DFT results

DFT-r2SCAN predicts that orthorhombic TiFe4Ga3 (Pmmm) has a net spin moment of 1.13 Bohr magnetons per atom.
DFT-r2SCAN gives orthorhombic CeCoSi2 (Cmcm) an elastic modulus c11 of 181 GPa, an elastic modulus c12 of 78.9 GPa, an elastic modulus c13 of 52.6 GPa, an elastic modulus c22 of 236 GPa, an elastic modulus c23 of 88.8 GPa and an elastic modulus c33 of 229 GPa.
r2SCAN+U+rVV10 predicts that trigonal Ti3SeBr4Cl3 (P3) has a shortest Ti–Cl distance of 2.42 Å, a shortest Ti–Se distance of 2.55 Å and a shortest Ti–Br distance of 2.56 Å.
DFT-r2SCAN predicts that trigonal calcium magnesium nitride (P-3m1) has a r2SCAN band gap before spin-orbit correction of 2.77 eV. Experimentally, it has a band gap of 3.25 eV (powder, optical reflectance).